crystal & symmetry & case & method & remark & result & expt. \\
\hline
GaAl$_{3}$Ge$_{2}$O$_{10}$ & Pnn2 & - & OFR2 & doubtful: it includes the strain energy of another functional's geometry & Ga$_{2}$GeO$_{5}$–Al$_{2}$GeO$_{5}$ mixing energy (Pnnm endmembers as reference) 1.149 meV/atom & - \\
Tl$_{3}$Na$_{2}$Br$_{5}$(110) & C2/m & slab thickness = 8.4 Å & hybrid DFT (HSE06) & - & E$_{vac}$ − E$_{VBM}$ 6.2 eV & - \\
15R-carborundum & - & manganese dopant on a silicon site (Mn$_{Si}$) (site 2 of 5), 1/20 substitution & PBEsol+SOC & - & net spin magnetization integrated over the cell 3.003 Bohr magnetons; maximum site-projected spin moment 2.732 Bohr magnetons; largest orbital moment magnitude on any atom 0.001 Bohr magnetons & - \\
MoW3Pt4 & Fmm2 & - & WC & doubtful: it includes the strain energy of another functional's geometry & MoPt–WPt mixing energy (Pmma endmembers as reference) -2.739 meV/atom & - \\
M'-type dysprosium orthotantalate & - & - & MACE-MPA-0+D3(BJ) (machine-learned potential) & not the ground state & V/N 12 Å³/atom & volume = 12.36 Å³/atom (diffraction) \\
VTi$_{2}$C(11-20) & P6$_{3}$/mmc & slab thickness = 7.3 Å & AM05 & - & DOS near E$_{F}$ (about ±0.2 eV) 0.837 states/eV per atom & - \\
Nb5VCoRh & Pmm2 & - & DFT (LDA) & doubtful: it includes the strain energy of another functional's geometry & Nb$_{6}$CoRh–V$_{6}$CoRh mixing energy (Pm-3 endmembers as reference) 29.26 meV/atom & - \\
Sn$_{2}$AgLa$_{8}$(100) & C2/m & slab thickness = 9.4 Å & DFT (PBEsol) & - & calculated bandgap energy 0.0 eV & - \\
NiTa(001) & P4/nmm & slab thickness = 5.8 Å & DFT (r2SCAN) & - & DOS near E$_{F}$ (about ±0.2 eV) 1.477 states/eV per atom & - \\
SiO$_{2}$ (silicon(IV) oxide) & P6$_{3}$22 & - & hybrid DFT (HSE06) & - & formation enthalpy -3.0 eV per atom & SiO2 (phase not stated): formation enthalpy = -909 kJ/mol (from combustion enthalpy of the element) \\
ScBaSi & P4/nmm & - & PET-OMat-S (machine-learned potential) & - & V/N 30 Å³/atom & - \\
Ga$_{3}$In$_{3}$PAs$_{5}$ & R3 & - & hybrid DFT (HSE06) & - & V/N 25 Å³/atom & - \\